First-principles data

| Formula | Space group | Method | B0 [GPa] | lab value |
|---|---|---|---|---|
| cubic NaTl3F6 (sodium thallium fluoride) | Fm-3m | r²SCAN | 42 | - |
| D019 Fe3Ge | P63/mmc | r²SCAN | 143 | - |
| B2 YCu | - | r²SCAN | 75 | bulk modulus 70.1 GPa (single crystal, from measured single-crystal elastic constants) |
| β-zirconium nitride chloride | - | r2SCAN+rVV10 | 55 | - |
| monoclinic ordered SiSe0.5S0.5 | P21/m | r2SCAN+rVV10 | 38 | - |
| orthorhombic CsSmMnSe3 (cesium samarium manganese selenide) | Cmcm | r2SCAN+rVV10 | 27 | - |
| monoclinic ordered Cs0.5Li0.5Cl | C2/c | r²SCAN | 16 | - |